DFT results

Formula  Symmetry  Theory  Cell volume per atom [Å3/atom]  experiment
C14H8O3  P21212  r2SCAN+rVV10  9.3  -
La4GdSe5  R-3m, #166  r2SCAN+rVV10  27.3  -
Ta12Sn3Sb  Pmmm, #47  r²SCAN  18.5  -
BaHo4Si5O17  P21/m  r²SCAN  13.2  -
Ba2Ni  P42/mnm, #136  r²SCAN  41.5  -
Zr2PtSi2  C2/m, #12  r²SCAN  17.1  -
NaCd2AlS4  I-42m, #121  r²SCAN  24.0  -
Au11In9  C2/m  r²SCAN  21.0  -
ordered CaIn0.5Al0.5  P4/mmm, #123  r²SCAN  27.0  -
CeRhPbH2  P63/mmc, #194  r²SCAN  15.7  -
Fr2LiGdCl6  Fm-3m, #225  r2SCAN+rVV10  29.0  -
LaAuAl4Si2  R-3m, #166  r²SCAN  20.4  -
ordered K0.5Na0.5CuSe  P-3m1, #164  r²SCAN  21.9  -
Au2AgIn  Pmmn  r²SCAN  18.4  -
Ni12Sn3Bi  P4/mmm, #123  r²SCAN  12.8  -
Ca2Pt7GaSi3  I-4m2, #119  r²SCAN  17.1  -
Tl3Cr2PaSe6  C2/m, #12  r2SCAN+rVV10  25.4  -
CeY2S3  Immm  r²SCAN  22.1  -
ordered Hf0.5Zr0.5VAs  I4mm, #107  r²SCAN  16.6  -
C6H18Cl4P2Re  P21/c, #14  r2SCAN+rVV10  11.4  volume 11.84 Å³/atom (213 K, diffraction)
V12Al3Sb  Pmmm  r²SCAN  14.1  -
Rb2HgI2Cl2  P21/m, #11  r2SCAN+rVV10  36.2  -
Rb4BeSb2  R-3m, #166  r2SCAN+rVV10  44.1  -
Sr2AgGa4Sn3  P-4m2  r²SCAN  25.0  -